Calculated properties

* MgHgZnSe₃ (P3m1): Hartree-Fock volume 28 Å³/atom
* TaPt₅ (C2/m): EAM (force field) (remark: without LO-TO splitting) highest optical phonon frequency at Γ 161 cm-1
* CsVBr₆ (C2/m): TASK calculated electronic band gap 0.6 eV
* LaAuSb (P3m1): PBEsol (remark: without LO-TO splitting) highest optical phonon frequency at Γ 166 cm-1
* Li₃As (Pm-3n): HSE06 calculated electronic band gap 1.5 eV
* NaMnSb (P4/nmm): r2SCAN (remark: not the ground state) density of electronic states g(E) within roughly 0.2 eV on either side of the Fermi level 0.134 states/eV per atom, spin polarization near the Fermi level -37.57 %, highest spin magnetic moment among all atomic sites 4.613 Bohr magnetons [experiment: ordered moment = 4.08 μB (for Mn, at 24 K, by neutron diffraction)]
* FeS (P4/nmm), uniaxial [100] strain of -1%: r²SCAN+D3(BJ) c lattice constant 4.989 angstrom, crystallographic density D_x 4.651 g/cc, avg. NN distance r_NN 2.139 angstrom, shortest bond length from Fe to its first coordination sphere 2.139 angstrom, first-shell Fe bond distance (max.) 2.147 angstrom, ⟨ε_⊥⟩ 0.425 % [experiment: unstrained FeS (mackinawite, P4/nmm): a = 3.675, c = 5.03 Å (sulfur-deficient FeS1-x, x 0.04-0.07), density = 4.3 g/cm³ (natural mineral, minor Ni, calculated from X-ray cell)]
* Cd₄ZnSeTe₄ (I-4m2), biaxially strained by -0.75% in the (001) plane: HSE06 calculated electronic band gap 1.5 eV
* NbMoSi2 (Imm2): r²SCAN+SOC density of electronic states g(E) within roughly 0.2 eV on either side of the Fermi level 0.570 states/eV per atom, average band velocity magnitude at E_F 3.351 10⁵ m/s
* InSe (C2/m), uniaxial [001] strain of -4.5%: HSE06+D3 lowest zone-center optical phonon frequency (negative if imaginary) 64.08 cm-1
* ordered Zr₂In₀.₅Al₀.₅ (P-6m2): r2SCAN ΔE_f -0.4 eV per atom
* Rh₂AgGe (P4/mmm): PBEsol Debye temperature from elastic constants 287.2 K
* CsNa2Bi (Fm-3m): AM05 polycrystalline P-wave velocity 2.347 km s⁻¹, polycrystalline transverse sound velocity 1.300 km s⁻¹, Debye temperature from elastic constants 132.5 K
* VRh (P2/m): HSE06 volume 13 Å³/atom [experiment: VRh (P4/mmm): volume = 13.58 Å³/atom (diffraction)]
* Ga₂AlAs₃ (C222): r2SCAN (remark: without LO-TO splitting) highest optical phonon frequency at Γ 369 cm-1
* Na₂MgH₄ (I4/mmm): PET-OMat-S+D3(BJ) (machine-learned potential) lowest zone-center optical phonon frequency (negative if imaginary) 107.2 cm-1
* Pt₃SSe₂Te₃ (P3m1), uniaxial [1-100] strain of +1%: rVV10 calculated electronic band gap 0.0 eV
* SrCuO₆I (P312): MGGAC highest spin magnetic moment among all atomic sites 0.003 Bohr magnetons
* Ga3Al2N2As3 (I-4m2), on the lattice of Ga3Al2N2P3: PBEsol density of electronic states g(E) within roughly 0.2 eV on either side of the Fermi level 0.113 states/eV per atom
* Mn₃Pt (R-3m): PET-OMat-S (machine-learned potential) volume 13 Å³/atom [experiment: Mn3Pt (Pm-3m): volume = 14.08 Å³/atom (diffraction)]
* HfTiSi₂O₈ (C222), uniaxial [010] strain of -0.75%: PET-MAD-S 1.6+D3(BJ) (machine-learned potential) E_strained − E_unstrained 0.409 meV atom⁻¹, uniaxial stress (tension positive) -1.589 GPa
* Nb₂N (R-3m): PBEsol lowest zone-center optical phonon frequency (negative if imaginary) 158.4 cm-1
* SiC (P3m1), +3% uniaxial strain along [11-20]: PET-OMAD-S (machine-learned potential) volume 11 Å³/atom [experiment: unstrained SiC (27-layer polytype, R3m): volume = 10.34 Å³/atom (diffraction)]
* YGaF6 (Fm-3m): HSE06 a-axis lattice constant 8.126 angstrom, crystallographic density D_x 3.375 g/cc, avg. NN distance r_NN 1.929 angstrom